Simulation summary

Task: estimate the r2SCAN result for the (10-14) surface of Au4Hf3O8 (R-3m, no. 166) (remark: may be polar).
Answer: specific surface energy 1.12 J/m2

Q: What does r2SCAN+rVV10 give for the (0001) surface of BaSrCdMoO6 (R-3, no. 148) (against: GaAs) (remark: about 1.2 eV more on a face of like energy)?
A: The ionisation energy I at the semilocal level is 5.06 eV and the semilocal electron affinity χ = E_vac − EC is 2.31 eV.

Task: estimate the HSE06 result for AgAl5Se4S4 (F-43m, no. 216).
Answer: formation energy from the elements -0.91 eV atom⁻¹

Task: estimate the r2SCAN+rVV10 result for Ba2Nd2Mg2H (I-4, no. 82) (remark: 4f moments left out; the magnetic order is undecided).
Answer: magnetization M 0.10 μB per atom

Q: What does r2SCAN give for the (131) surface of Bi2WO6 (Aea2, no. 41)?
A: The specific surface energy is 0.61 J/m2.

Q: What does r2SCAN+rVV10 give for VSbO3 (Pnma)?
A: The formation energy from the elements is -1.91 eV atom⁻¹.

Q: What does r2SCAN give for the (11-2) surface of LiMnS2 (C2/m)?
A: The specific surface energy is 0.32 J/m2.

Q: What does r2SCAN+U+rVV10 give for CuMgO2 (Cmme, no. 67)?
A: The shear modulus is 96 GPa and the modulus of elasticity is 242 GPa.

Task: estimate the r2SCAN+rVV10 result for the (201) surface of Cu3Ga3Te4Se2 (C2, no. 5).
Answer: specific surface energy 0.57 J/m2

Task: estimate the GW (G0W0 from r2SCAN) result for La3YS6 (P21/m, no. 11) (start: r²SCAN).
Answer: computed energy band gap 1.99 eV

Q: What does r2SCAN give for Ca5Zn3Ge4O16 (P-1, no. 2)?
A: The shear modulus is 45 GPa and the modulus of elasticity is 118 GPa.

Q: What does r2SCAN give for HfGe2O6 (C2/c, no. 15)?
A: The formation energy from the elements is -2.42 eV atom⁻¹.

Task: estimate the r2SCAN result for Nb4VSi3 (I4/mcm, no. 140).
Answer: formation energy from the elements -0.71 eV atom⁻¹

Q: What does HSE06 give for BeSiN2 (Pmc21)?
A: The computed energy band gap is 6.41 eV.

Task: estimate the r2SCAN result for the (0001) surface of Hf5N6 (P-3m1, no. 164) (remark: on (0001), O next to Hf, H to Hf and N).
Answer: DFT-r2SCAN reaction barrier for H2O dissociation from the adsorbed molecular precursor 0.40 eV and r2SCAN transition-state energy for H2O dissociation -0.09 eV

Q: What does HSE06 give for Mg2ZnBeTe4 (Pmn21)?
A: The computed energy band gap is 2.85 eV.

Task: estimate the r2SCAN result for a helium interstitial defect (He_i) in Ge2Ta9S6 (P-62m, no. 189).
Answer: binding energy (BE) of one additional He atom -0.06 eV, effective volume of one added helium atom 1.2 Å³ and Δμ_tot of the cell upon incorporation of a single He atom 0.00 μ_B

Task: estimate the HSE06 result for Sr3MgSi2O8 (C2/c).
Answer: computed Eg^dir 6.58 eV
Measurements on Sr3MgSi2O8 (monoclinic P21/a, P21/c) find a band gap of 5.96 eV (powder, diffuse reflectance spectroscopy).

Q: What does optB86b-vdW give for Ga3Te2S (C2/m)?
A: The volumetric mass density is 4.93 g/cm^3 and the energy above the lowest-energy combination of other phases is 37 meV per atom.

Task: estimate the r2SCAN result for AcHO (P4/nmm, no. 129).
Answer: shear modulus 48 GPa and modulus of elasticity 121 GPa

Q: What does DD-r2SCANH with spin-orbit coupling give for CsK2TlNbO3F3 (I4mm, no. 107)?
A: The computed energy band gap is 4.32 eV.

Q: What does r2SCAN+rVV10 give for LaEu2 (R-3m, no. 166)?
A: The magnetization M is 0.00 μB per atom.

Task: estimate the r2SCAN result for Ca3Ga2Te2O12 (P1, no. 1).
Answer: magnetization M 0.00 μB per atom

Task: estimate the r2SCAN result for Ni3CuAl4 (Im-3m, no. 229).
Answer: formation energy from the elements -0.57 eV atom⁻¹

Task: estimate the r2SCAN result for NiCo3Te8 (P2/m, no. 10).
Answer: magnetization M 0.00 μB per atom

Q: What does r2SCAN+rVV10 give for chalcostibite CuSbS2?
A: The formation energy from the elements is -0.33 eV atom⁻¹.
In the lab, CuSbS2 (Pnma) shows a formation enthalpy of -126.9 kJ/mol (powder, 298 K, EMF with a Cu+ solid electrolyte).

Task: estimate the r2SCAN result for Ti4Ni2C3 (P-3m1, no. 164).
Answer: average volume per atom 11.4 Å³/atom

Q: What does r2SCAN give for Li2Mg22N7F25 (P4/mmm, no. 123)?
A: The magnetization M is 0.00 μB per atom.

Task: estimate the r2SCAN result for SrIr4Al2Si2 (P4/nmm, no. 129).
Answer: magnetization M 0.00 μB per atom

Task: estimate the r2SCAN result for Na2Si2O3Se2 (P321, no. 150).
Answer: formation energy from the elements -2.04 eV atom⁻¹

Task: estimate the r2SCAN+U+rVV10 result for Ni(NO3)2 (R-3, no. 148).
Answer: volumetric mass density 3.25 g/cm^3 and energy above the lowest-energy combination of other phases 9 meV per atom

Q: What does HSE06 give for Gd7HfV7SiO32 (Fmm2, no. 42) (remark: the magnetic order is undecided)?
A: The magnetization M is 0.15 μB per atom.